Simulation summary

| Crystal | Space group | lab value | Theory | Remark | Volume [Å³ per atom] |
|---|---|---|---|---|---|
| Ga2In3Tl3C6 | Pm | - | PBEsol | - | 16.8 |
| Mo2CSi | P-6m2 | - | r²SCAN+SOC | - | 12.5 |
| TaWGe2Si2 | P4/mmm | - | r2SCAN | - | 14.7 |
| ScTeSe4 | C2/m | - | r²SCAN+D3(BJ) | - | 25.7 |
| MoVNb2 | F-43m | - | PBEsol | - | 15.7 |
| AlCoTi | P-62m | - | r2SCAN | - | 13.6 |
| rutile MgF2 | P42/mnm | volume = 10.73 Å³/atom (diffraction) | SevenNet-l3i5 (machine-learned potential) | - | 11.3 |
| InSnBa2 | Cm | - | r2SCAN | - | 47.2 |
| Ca4As2BrI | R-3m | - | r2SCAN | - | 29.8 |
| CoLa2 | R-3m | - | SOGGA | - | 26.8 |
| Ag2CsBrCl2 | Cmcm | - | SevenNet-l3i5 (machine-learned potential) | - | 34.6 |
| RuTa2Sc | Immm | - | PET-OMat-S (machine-learned potential) | - | 17.6 |
| CuSn2 | Fm-3m | - | r²SCAN+SOC | - | 22.1 |
| In4Sc4Te7Se | R3m | - | r2SCAN | - | 30.6 |
| BaGaSbF | P4/nmm | - | r²SCAN+SOC | - | 24.9 |
| Pt3Yb | Pm-3m | volume = 16.39 Å³/atom (diffraction) | PBEsol | - | 16.5 |
| Ga2Zn5La | Immm | - | r2SCAN | - | 17.8 |
| GaInSSe | P2/m | - | PBEsol | - | 23.4 |
| Zn2MgSSe2 | Cm | - | r2SCAN | - | 22.7 |
| Sr4SbAsBr2 | I-4m2 | - | PBEsol | - | 33.4 |
| ordered ReS1.5Se0.5 | P-1 | - | r²SCAN+D3(BJ) | - | 19.0 |
| Mn2CoS4 | C2/m | - | PET-OMat-S (machine-learned potential) | not the ground state | 14.0 |
| TaSc8SbS4 | Amm2 | - | OFR2 | - | 20.3 |
| W2CuZnS8 | C2 | - | r²SCAN+rVV10 | - | 21.1 |